{"formula": "Cd3SSeTe(010) slab", "sg": "Cm, no. 8", "case": "8.7 Å slab", "xc": "DFT-PBEsol", "computed energy gap [eV]": 1.5}
{"formula": "TaMoTeSe3", "case": "sheet", "xc": "DFT-PBEsol", "computed energy gap [eV]": 0.0}
{"formula": "ordered W0.25Mo0.75Te2", "sg": "Pmm2, no. 25", "case": "Mo_Te^0 center (site 2 of 4), periodic cell with 24 atoms", "xc": "rVV10", "computed E_LUMO − E_HOMO [eV]": 0.000}
{"formula": "ordered LiAl0.25Ga0.75C", "sg": "P-43m, no. 215", "xc": "DFT-PBEsol", "longitudinal sound speed in the polycrystalline material [km/s]": 8.325, "transverse elastic wave velocity in the polycrystal [km/s]": 5.439, "θ_D^el [K]": 825.2}
{"formula": "Mo3NbTa(11-20) slab", "sg": "R3m, no. 160", "case": "4.5 Å slab", "xc": "revPBE", "remark": "doubtful: it includes the strain energy of another functional's geometry", "surface formation energy [J m⁻²]": 2.7}
{"formula": "NbTiSiGe(010) slab", "sg": "Cm, no. 8", "case": "5.4 Å slab", "xc": "DFT-r2SCAN", "electronic DOS in a window of about ±0.2 eV centered on the Fermi energy [states/eV per atom]": 0.597}
{"formula": "ordered W0.5Mo0.5C(11-20) slab", "sg": "P-6m2, no. 187", "case": "7.2 Å slab", "xc": "DFT-r2SCAN", "workfunction [eV]": 4.5}
{"formula": "ordered Hf0.75Zr0.25S1.25Se0.75", "sg": "Pm, no. 6", "xc": "rev-vdW-DF2", "conduction-band effective mass [m_0]": 0.46}
{"formula": "TaAlO4(010) slab", "sg": "Pbcn, no. 60", "case": "5.6 Å slab", "xc": "DFT-PBE", "remark": "doubtful: it includes the strain energy of another functional's geometry", "surface formation energy [J m⁻²]": 0.8}
{"formula": "KMgBi", "case": "(100) film, about 7 Å thick (on the ordered crystal's own axes), with Hg for the outermost K", "xc": "DFT-PBEsol", "electronic DOS in a window of about ±0.2 eV centered on the Fermi energy [states/eV per atom]": 0.680}
{"formula": "bridgmanite (MgSiO3)", "sg": "Pnma", "case": "(100) surface, 4.9 Å film", "xc": "DFT-PBEsol", "computed smallest valence-to-conduction band gap at the same k-point [eV]": 3.334, "experiment": "bulk MgSiO3 (enstatite, Pbca): band gap 8.8 eV (300 K, normal-incidence specular reflectance)"}
{"formula": "2H-CdI2", "sg": "P-3m1", "case": "sheet, 4 layers", "xc": "HSE06@PBE", "computed smallest valence-to-conduction band gap at the same k-point [eV]": 3.350, "experiment": "CdI2 (P63mc): smallest direct gap 3.8 eV (at an unstated temperature, by optical reflectivity, on a single crystal)"}